Computed values

| crystal | space group | system | method | remark | result | expt. |
|---|---|---|---|---|---|---|
| (100) intermetallic Fe7Co surface | I4/mmm, #139 | 4.0 Å film | DFT-HSE06 | - | largest spin moment on one atom 3.204 μB | - |
| intermetallic UNi4In | F-43m, #216 | - | LDA+SOC | doubtful | largest spin moment on one atom 0.039 μB | - |
| Ir3Na3Cs6OCl17 | P1, #1 | - | DFT-r2SCAN | - | largest spin moment on one atom 0.496 μB | - |
| BaV2F6 | P-31m | (11-20) surface, 8.3 Å film | DFT-PBEsol | not the ground state | largest spin moment on one atom 2.336 μB | - |
| wolframite-type TaScO4 | P2/c, #13 | scandium-site selenium, 1 in 4 | DFT-HSE06 | doubtful: the result may have an error that comes from the set-up or the analysis | largest spin moment on one atom 0.273 μB | - |
| ScNiNO | Pmmm | neutral Sc vacancy, 32-atom cell | HISS | doubtful | largest spin moment on one atom 1.699 μB | - |
| wolframite WNiO4 | - | - | DFT-r2SCAN | not the ground state | largest spin moment on one atom 1.677 μB | ordered moment = 2.25 μB (for Ni, by neutron diffraction, on a single crystal) |
| TiTa2Te4 (titanium tantalum telluride) | C2/m, #12 | (110) face, 3.5 Å film | DFT-HSE06 | - | largest spin moment on one atom 1.531 μB | - |
| Sr2CoReO6 (strontium cobalt rhenium oxide) | P21/c, #14 | - | TASK | not the ground state; doubtful | largest spin moment on one atom 2.714 μB | - |
| Rb2NiCl5 (rubidium nickel chloride) | I4mm, #107 | - | DFT-HSE06 | - | largest spin moment on one atom 0.965 μB | - |
| Mo2TiZr2HfO12 | P1, #1 | - | DFT-r2SCAN | - | largest spin moment on one atom 1.046 μB | - |
| TiCrCN | P-1, #2 | neutral carbon on the nitrogen site, 32-atom cell | r2SCAN-L | doubtful: the cells may differ in a second way, such as a distortion that only some of them made, so their differences needn't come from the stated change | largest spin moment on one atom 2.205 μB | - |
| MnLaSbO6 | P312, #149 | - | r2SCAN+SOC | - | largest spin moment on one atom 2.801 μB; largest orbital moment on one atom, in size 0.018 μB | - |
| Mn2V2O7 (manganese vanadium oxide) | P-1, #2 | - | DFT-r2SCAN | - | largest spin moment on one atom 4.161 μB | Mn2V2O7 (alpha, triclinic, P-1): ordered moment = 5.19 μB (single crystal, for Mn, 4 K, single-crystal neutron diffraction refinement) |
| Ba3Mn2WO9 | P-3m1 | - | DFT-HSE06 | - | largest spin moment on one atom 3.729 μB | - |
| InGaAs2 | R3 | neutral As vacancy (site 1 of 4), 32-atom cell | DFT-r2SCAN | - | largest spin moment on one atom 0.072 μB | - |
| scheelite VErO4 | - | - | DFT-HSE06 | - | largest spin moment on one atom 2.958 μB | - |
| (110) elpasolite NiNaRb2F6 surface | - | 11.8 Å film | r2SCAN+rVV10 | - | largest spin moment on one atom 2.116 μB | - |
| RbCrSe2 (rubidium chromium selenide) | R3m, #160 | - | mBEEF | - | largest spin moment on one atom 3.256 μB | - |
| Pb2TaRuO6 (lead tantalum ruthenium oxide) | R-3, #148 | (11-20) face, 8.5 Å film | DFT-r2SCAN | - | largest spin moment on one atom 0.693 μB | - |
| SrCuCo2F8 (strontium copper cobalt fluoride) | Cmmm, #65 | - | HISS | - | largest spin moment on one atom 2.744 μB | - |
| (100) NiAsO4 surface | I41md, #109 | 9.3 Å film | DFT-HSE06 | - | largest spin moment on one atom 1.378 μB | - |
| Na3CoO2 (sodium cobalt oxide) | P42/mnm, #136 | (100) face, 13.9 Å film | DFT-PBEsol | - | largest spin moment on one atom 1.635 μB | - |
| MgRuPb2O6 | C2/m | - | DFT-HSE06 | - | largest spin moment on one atom 1.536 μB | - |
| Cs2AuMnBr6 (cesium gold manganese bromide) | I4/mmm, #139 | - | r2SCAN+SOC | - | largest spin moment on one atom 3.998 μB; largest orbital moment on one atom, in size 0.030 μB | - |
| Zn8Cd8SeO15 | R3m, #160 | - | DFT-r2SCAN | - | largest spin moment on one atom 0.004 μB | - |
| spinel Ni2GeO4 | - | - | PBEsol+SOC | - | largest spin moment on one atom 1.542 μB; largest orbital moment on one atom, in size 0.156 μB | ordered moment = 2.2 μB (spinel, for Ni, neutron diffraction) |
| RbVBr3 (rubidium vanadium bromide) | P63/mmc, #194 | - | DFT-PBEsol | - | largest spin moment on one atom 2.476 μB | ordered moment = 1.53 μB (for V, neutron diffraction) |
| CuPtF6 (copper platinum fluoride) | P-1, #2 | - | r2SCAN+rVV10 | - | largest spin moment on one atom 0.782 μB | - |
| argutite (GeO2) | - | germanium-site molybdenum, 1 in 16 | rev-vdW-DF2+U | doubtful: differences from other cells or methods may come from unequal k-meshes, smearings or other settings | largest spin moment on one atom 1.834 μB | - |
| SnNi2S3 | P-3m1 | - | DFT-HSE06 | doubtful | largest spin moment on one atom 1.526 μB | - |
| YCr2O6 (yttrium chromium oxide) | P-31m, #162 | (10-11) face, 12.7 Å film | HSE12s | - | largest spin moment on one atom 1.814 μB | - |